Calculated properties

| crystal | symmetry | system | method | volume per atom [A^3/atom] | expt. |
|---|---|---|---|---|---|
| MgIn$_3$ | I4/mmm, tetragonal | - | WC | 23.9 | - |
| Ni$_2$SnIn | P4/mmm, tetragonal | - | DFT (PBEsol) | 15.1 | - |
| wurtzite-derived Mg$_2$PN$_3$ | - | (100)-plane biaxial strain: +2% | r2SCAN meta-GGA | 11.0 | unstrained Mg2PN3 (Cmc21): volume 10.87 Å³/atom (diffraction) |
| chalcopyrite silver aluminum selenide | I-42d, tetragonal | - | DFT (PBEsol) | 24.0 | volume 23.83 Å³/atom (diffraction) |
| Cd2Mg2S3Se | Pmm2 | at 1 GPa | DFT-LDA | 23.8 | - |
| Mg$_4$Zn$_2$S$_3$Se$_3$ | P3m1, trigonal | - | MACE-MPA-0 (machine-learned potential) | 24.1 | - |
| ordered PbS$_{0.2}$Se$_{0.6}$Te$_{0.2}$ | I4mm, tetragonal | under uniaxial strain of -2.25% in the [001] direction | r2SCAN meta-GGA | 29.9 | - |
| SrPd$_2$Au$_4$ | I4/mmm, tetragonal | - | DFT (PBEsol) | 18.6 | - |
| In2Al3As3Bi2 | Imm2 | - | SevenNet-0 (machine-learned potential) | 29.3 | - |
| AlB2-type MgB2 | P6/mmm | -3% uniaxial strain along [11-20] | DFT (PBEsol) | 9.3 | unstrained MgB2 (P6/mmm): volume 9.68 Å³/atom (diffraction) |
| NbRh$_2$Al$_3$ | P4/mmm, tetragonal | (001)-plane biaxial strain: +2% | OFR2 | 14.5 | - |
| LiYTe$_2$ | P4/mmm, tetragonal | - | r2SCAN meta-GGA | 28.8 | - |